DFT results

mBJ predicts that a substitutional aluminum impurity at the lead site in PbSi2N4 in I-42d (1 in 4) (remark: doubtful) has a net spin moment of the cell of 1 μB.
PBEsol gives VWSi4 in Cmmm a density of states within about 0.2 eV of the Fermi level of 0.328 states/eV per atom, a shear modulus (Hill average) of 168.4 GPa, a Young's modulus (Hill average) of 396.4 GPa, a Poisson's ratio (Hill average) of 0.177, a longitudinal speed of sound in a polycrystal of 7.638 km/s and a transverse speed of sound in a polycrystal of 4.784 km/s.
PBE+D3(BJ) predicts that the (100) HgCd2SSe2 surface in Imm2 (6.4 Å film) has an ionization energy of 5.51 eV.
WC gives the (010) Al2GaIn2P5 surface in Cm (7.9 Å film) an ionization energy of 5.45 eV.
r²SCAN gives the (110) surface of zinc-blende GaSb in F-43m (13.0 Å film) a surface energy of 0.57 J/m2.
PBEsol gives a neutral silicon vacancy in TiSi in Cmmm (32-atom cell, Ti-rich) a defect formation energy of 1.03 eV.
PBEsol gives the (001) Bi4Ni3 surface in C2/m (10.9 Å film) a work function of 4.14 eV.
PBE+D3(BJ) gives a substitutional silver impurity at the copper site in Al2Cu in I4/mmm (1 in 9) a density of states within about 0.4 eV of the Fermi level of 0.352 states/eV per atom.
HSE06@PBE gives the (11-20) Al2InN3 surface in P3m1 (8.1 Å film) an electron affinity of 3.90 eV.
r²SCAN predicts that the (111) Co3Mo surface in Pm-3m (6.1 Å film) (remark: doubtful) has a net moment of 0.53 μB/atom.
PBE predicts that a substitutional arsenic impurity at the silicon site in A15 Mo3Si (1 in 8) has a substitution energy of 1.18 eV.
PBE gives a substitutional sulfur impurity at the iodine site in SnCs2I6 double perovskite (1 in 24) a net spin moment of the cell of 1 μB and a largest spin moment on one atom of 0.405 μB.
r²SCAN predicts that the (110) Si surface in C2/m (13.9 Å film, hydrogen-capped) has an ionization energy of 4.84 eV.
HSE06@PBE gives BiPO4 in Cmcm a calculated band gap of 5.16 eV. Measurements on BiPO4 (phase not stated) find a band gap of 4.2 eV (approximate value).
LDA predicts that ordered WSe0.5Te1.5 in C2/m (remark: doubtful: it includes the strain energy of another functional's geometry) has an energy of formation of -0.11 eV/atom.
PBE gives a neutral nitrogen vacancy (site 2 of 2) in AlHf4N3 in P63/mmc (48-atom cell, from the pure elements) (remark: doubtful) a defect formation energy of 3.44 eV.
PBE gives Zn5CaB2N6 in I4/mmm (remark: doubtful: the cell and its end members may not have kept one structure) an energy of mixing from Ca3BN3 and Zn3BN3 in the P4/mmm structure of 51.93 meV/atom.
PBEsol gives the (010) VTa2C3 surface in Immm (10.9 Å film) a surface energy of 1.70 J/m2.
PBEsol predicts that a neutral Cu-on-Al antisite in chalcopyrite CuAlSe2 in I-42d (32-atom cell) has a calculated widest gap near the Fermi level of 0.928 eV and a calculated gap between filled and empty levels of 0.000 eV. When undoped CuAlSe2 (chalcopyrite, I-42d) is measured, the band gap is 2.71 eV.
PBE gives orthorhombic Fe2N a lattice constant a of 4.336 Å, a lattice constant b of 5.469 Å, a lattice constant c of 4.748 Å, a density of 7.415 g/cm³, a mean distance to the nearest neighbour of 1.874 Å and a shortest distance between two atoms of 1.874 Å. Experimentally, it has a = 4.423, b = 5.531, c = 4.821 Å (powder X-ray diffraction, on the paper's own axes). Experimentally, Fe2N (phase not stated) has a density of 7.08 g/cm³ (X-ray density).
HSE06@PBE gives the (110) RbBr surface in Pm-3m (11.2 Å film) a calculated smallest direct gap of 4.927 eV. In experiments on bulk RbBr (rocksalt, Fm-3m), the band gap is 7.4 eV.
PBE predicts that the (110) ScYN2 surface in P4/mmm (7.0 Å film) (remark: doubtful: the gap is so narrow that the bands may be crossed or inverted) has a calculated band gap of 0.11 eV.
LDA gives a substitutional fluorine impurity at the oxygen site in rutile SnO2 in P42/mnm (under +2% of biaxial strain in the (001) plane, 1 in 16) (remark: doubtful: it includes the strain energy of another functional's geometry) a substitution energy of -0.42 eV.
PBE gives a substitutional arsenic impurity at the silicon site (site 5 of 6) in ordered Ge0.4Si0.6 in R3m (1 in 24) a substitution energy of 0.40 eV.